First-principles data

Within PBE+D3(BJ), Na<sub>2</sub>GeO<sub>2</sub> [P2<sub>1</sub>2<sub>1</sub>2<sub>1</sub>, no. 19] is found to have a directional harmonic mean hole mass ⟨1/m<sub>h</sub>*⟩⁻¹ of 2.121 m₀.

A sheet of HfSSe was studied in GGA-PBEsol, where its theoretical E<sub>g</sub> equals 0.6 eV.

Pb<sub>2</sub>CrMoO<sub>8</sub> [I-4m2, no. 119] was studied in LDA (remark: doubtful: it includes the strain energy of another functional's geometry), where its E<sub>form</sub> equals -1.9 eV/atom.

Within GGA-PBEsol, Sc<sub>2</sub>GaAlO<sub>6</sub> [P-6m2, no. 187] (+1.6% uniaxial strain parallel to [0001]) is found to have a theoretical E<sub>g</sub> of 3.1 eV.

Experiment gives unstrained WO3 (P21/c) a smallest direct gap of 3.5 eV (direct optical gap, photoelectrochemical). ReO3-type WO<sub>3</sub> ((001) plane strained biaxially by +3%) was studied in GW (G0W0@PBEsol), where its theoretical direct band gap equals 1.803 eV.

body-centered cubic Nb was studied in WC, where its DOS within ~0.2 eV of E<sub>F</sub> equals 1.475 states/eV per atom and its average Fermi velocity equals 5.751 10⁵ m/s.

Within SevenNet-l3i5 (machine-learned potential), ZrCuP [P-62m] is found to have a K<sub>0</sub> of 139 GPa.

Experimentally, unstrained SiO2 (P42/mnm) has an optical gap of 8.75 eV (single crystal, 290 K, optical absorption threshold). alpha-quartz SiO<sub>2</sub> ((0001) plane strained biaxially by +0.8%) was studied in SCAN, where its theoretical direct band gap equals 6.957 eV.

Within GGA-PBE, SnSi4Ge5 [R3m] (-2% biaxial strain in the (11-20) plane) is found to have a unit-cell edge length a of 3.993 angstrom, a unit-cell parameter c of 48.75 angstrom, a ρ of 4.330 g/cm^3, an average nearest-neighbor distance ⟨d<sub>NN</sub>⟩ of 2.418 angstrom, a d<sub>min</sub>(Sn–first shell) of 2.553 angstrom and a first-shell Sn bond distance (max.) of 2.577 angstrom.

In experiments on unstrained MgO (periclase, Fm-3m), the bulk modulus is 162 GPa (298 K). MgO [P4<sub>2</sub>/mnm, no. 136] (cell parameters taken from ZnO) was studied in GGA-PBEsol, where its K<sub>0</sub> equals 115 GPa.

ScLuF<sub>6</sub> [P2/m, no. 10] was studied in SevenNet-l3i5 (machine-learned potential) (remark: without LO-TO splitting), where its highest-frequency Γ mode without LO–TO splitting equals 481 1/cm.

Fe<sub>3</sub>CoNi<sub>2</sub> [P4/mmm, no. 123] was studied in GGA-PBE, where its DOS within ~0.2 eV of E<sub>F</sub> equals 0.858 states/eV per atom, its spin polarization P close to the Fermi level equals -56.68 % and its largest atomic spin magnetic moment equals 2.668 Bohr magnetons.

In the lab, TiPt (Pm-3m) shows a volume of 16.26 Å³/atom (diffraction). B2 TiPt was studied in LDA, where its cell volume per atom equals 15 Å³ per atom.

A sheet of MgCdCl4 (-2% uniaxial strain in its plane, at right angles to a shortest lattice vector) was studied in HSE06@PBE, where its E<sub>vac</sub> − E<sub>CBM</sub> equals 3.0 eV.

MoReS<sub>4</sub> [P-6m2, no. 187] was studied in GGA-PBE, where its DOS within ~0.2 eV of E<sub>F</sub> equals 0.526 states/eV per atom, its spin polarization P close to the Fermi level equals 21.42 % and its largest atomic spin magnetic moment equals 0.438 Bohr magnetons.

AgCu2Al [R3m] was studied in GGA-PBE, where its DOS within ~0.2 eV of E<sub>F</sub> equals 0.274 states/eV per atom and its average Fermi velocity equals 8.584 10⁵ m/s.

Measurements on Cu2PbO2 (C2/c) find a band gap of 1.7 eV (powder, optical measurement). Cu2PbO2 [C2/c] was studied in LDA, where its theoretical E<sub>g</sub> equals 0.4 eV.

Measurements on unstrained AlPO4 (trigonal alpha-berlinite (alpha-quartz type), P3221) find a = 4.948, c = 10.95 Å (powder XRD). Measurements on unstrained AlPO4 (trigonal, P3121) find a density of 2.566 g/cm³ (293 K). Within GGA-PBE, α-AlPO<sub>4</sub> ((0001) plane strained biaxially by -2%) is found to have a unit-cell edge length a of 4.955 angstrom, a unit-cell parameter c of 11.25 angstrom, a ρ of 2.540 g/cm^3, an average nearest-neighbor distance ⟨d<sub>NN</sub>⟩ of 1.584 angstrom, a d<sub>min</sub>(P–first shell) of 1.549 angstrom and a first-shell P bond distance (max.) of 1.550 angstrom.

As measured, BaTiO3 (Amm2) has a volume of 12.87 Å³/atom (diffraction). Within PET-MAD-S 1.6 (machine-learned potential), BaTiO3 [Amm2] is found to have a cell volume per atom of 13 Å³ per atom.

K2NiF4-type Ba<sub>2</sub>PbO<sub>4</sub> was studied in GGA-PBEsol, where its theoretical direct band gap equals 1.869 eV.

Within GGA-PBE, In<sub>2</sub>AlPSb<sub>2</sub> [Cm, no. 8] (biaxially strained by +1.6% in the (001) plane, cell otherwise fixed) is found to have a theoretical E<sub>g</sub> of 0.0 eV.

Within MACE-MPA-0 (machine-learned potential), CaCuSnO4 [I4mm] is found to have a cell volume per atom of 12 Å³ per atom.

Within GGA-PBE, NbVO<sub>5</sub> [Cm, no. 8] is found to have an average electron effective mass of 1.57 m₀.

HfTi<sub>3</sub>N<sub>4</sub> [Pm-3m, no. 221] was studied in GGA-PBE, where its DOS within ~0.2 eV of E<sub>F</sub> equals 0.411 states/eV per atom.